In experiments on unstrained GaN (wurtzite, P63mc), the band gap is 3.5 eV (300 K). With r2SCAN+SOC, we obtain for GaN [Fm-3m] (on the lattice of AlN) a computed smallest valence-to-conduction band gap at the same k-point of 5.290 eV.

Calculations on Pb2ScTaO6 [P4/mmm] (at 4 GPa) with r²SCAN yield a computed smallest valence-to-conduction band gap at the same k-point of 2.395 eV.

With GLLB-SC, we obtain for Mg4SiGe [R-3m] a computed smallest valence-to-conduction band gap at the same k-point of 1.262 eV.

With HSE03, we obtain for elpasolite Cs$_{2}$LiLaCl$_{6}$ (under 1.5 GPa pressure) a computed smallest valence-to-conduction band gap at the same k-point of 6.084 eV.

With HSE06, we obtain for Ge a computed smallest valence-to-conduction band gap at the same k-point of 0.290 eV.

Calculations on trigonal WMo$_{3}$S$_{3}$Se$_{5}$ [P3m1] with LDA yield a computed smallest valence-to-conduction band gap at the same k-point of 1.262 eV.

Calculations on MgCdSn2O4 [P4mm] with HSE06 yield a computed smallest valence-to-conduction band gap at the same k-point of 1.948 eV.

With GGA-PBEsol, we obtain for trigonal Mg$_{3}$Zn$_{2}$CdTe$_{6}$ [P31m] a computed smallest valence-to-conduction band gap at the same k-point of 1.287 eV.

Measurements on unstrained MgSnN2 (alloy, Fm-3m) find a band gap of 2.3 eV. With HSEsol, we obtain for rhombohedral MgSnN$_{2}$ [R3m] (+3% equibiaxial strain in (11$\bar{2}$0)) a computed smallest valence-to-conduction band gap at the same k-point of 0.359 eV.

Calculations on HfZr2GeO8 [Pmm2] with GGA-PBE yield a computed smallest valence-to-conduction band gap at the same k-point of 1.008 eV.

Calculations on orthorhombic Ge$_{2}$N$_{2}$O [Cmc2$_{1}$] with MS2 yield a computed smallest valence-to-conduction band gap at the same k-point of 3.262 eV.

Measurements on unstrained ZnSe0.5Te0.5 (alloy, F-43m) find a band gap of 2.3 eV. Calculations on Zn2SeTe [P3m1] (+2% biaxial strain in the (10-10) plane) with GGA-PBEsol yield a computed smallest valence-to-conduction band gap at the same k-point of 0.175 eV.

With HSE06@PBE, we obtain for orthorhombic Ga$_{5}$AlP$_{6}$ [C222] (-1.2% equibiaxial strain in (001)) a computed smallest valence-to-conduction band gap at the same k-point of 2.329 eV.

Calculations on cristobalite-type BPO4 [I-4] (+0.5% uniaxial strain along [100]) with GW (G₀W₀@PBEsol) yield a computed smallest valence-to-conduction band gap at the same k-point of 10.81 eV.

With GLLB-SC, we obtain for trigonal AlBN$_{2}$ [P3m1] (-1% equibiaxial strain in (0001)) a computed smallest valence-to-conduction band gap at the same k-point of 7.189 eV.

With PBE0@PBE, we obtain for monoclinic Na$_{4}$SiCS$_{6}$ [C2] a computed smallest valence-to-conduction band gap at the same k-point of 3.521 eV.

With GGA-PBEsol, we obtain for hexagonal KSnAs [P6$_{3}$mc] a computed smallest valence-to-conduction band gap at the same k-point of 0.457 eV.

With GW (G₀W₀@PBE), we obtain for cubic perovskite CsPbBr$_{3}$ a computed smallest valence-to-conduction band gap at the same k-point of 2.499 eV.

With HSE06, we obtain for tetragonal ordered Ga$_{0.5}$Al$_{0.5}$N [P$\bar{4}$m2] a computed smallest valence-to-conduction band gap at the same k-point of 4.094 eV.

With GGA-PBEsol, we obtain for tetragonal ordered W$_{0.5}$Mo$_{0.5}$O$_{3}$ [P4/nmm] (-1.5% equibiaxial strain in (001)) (remark: doubtful: the gap is so narrow that the bands may be crossed or inverted) a computed smallest valence-to-conduction band gap at the same k-point of 0.137 eV.

Calculations on InSc2BN4 [Cm] with GW (G₀W₀@PBE) yield a computed smallest valence-to-conduction band gap at the same k-point of 1.488 eV.

Calculations on monoclinic Mg$_{5}$ZnS$_{6}$ [C2/m] (uniaxial [100] strain of -1%) with WC yield a computed smallest valence-to-conduction band gap at the same k-point of 2.216 eV.

Calculations on monoclinic GeSi$_{2}$O$_{6}$ [C2] with HSE06 yield a computed smallest valence-to-conduction band gap at the same k-point of 6.918 eV.

With PBE0, we obtain for tetragonal CaPbTi$_{2}$O$_{6}$ [P4/mmm] a computed smallest valence-to-conduction band gap at the same k-point of 3.480 eV.

Calculations on cubic HfSiO$_{4}$ [F$\bar{4}$3m] ((001) biaxial strain, ε$_{∥}$ = -2.4%, ε$_{⊥}$ = 0) with GGA-PBE yield a computed smallest valence-to-conduction band gap at the same k-point of 4.839 eV.

With LDA, we obtain for tetragonal BiCuSeO [P4/nmm] a computed smallest valence-to-conduction band gap at the same k-point of 0.298 eV.

Calculations on ScInO3 [R3c] (+1.2% biaxial strain in the (0001) plane) with GGA-PBE yield a computed smallest valence-to-conduction band gap at the same k-point of 2.851 eV.

With HSE06@PBE, we obtain for rhombohedral B$_{6}$P [R$\bar{3}$m] (under 3 GPa pressure) a computed smallest valence-to-conduction band gap at the same k-point of 3.485 eV.

Calculations on macedonite (PbTiO$_{3}$) (-3% equibiaxial strain in (001)) with r2SCANh yield a computed smallest valence-to-conduction band gap at the same k-point of 3.862 eV.

Calculations on monoclinic Cd$_{3}$S$_{2}$Se [Cm] with GGA-PBE yield a computed smallest valence-to-conduction band gap at the same k-point of 0.818 eV.

With HSEsol, we obtain for trigonal InAlPAs [P3m1] a computed smallest valence-to-conduction band gap at the same k-point of 1.346 eV.

Experiment gives SiO2 (P42/mnm) an optical gap of 8.75 eV (single crystal, 290 K, optical absorption threshold). With PBE0, we obtain for stishovite (SiO2) [P42/mnm] a computed smallest valence-to-conduction band gap at the same k-point of 8.351 eV.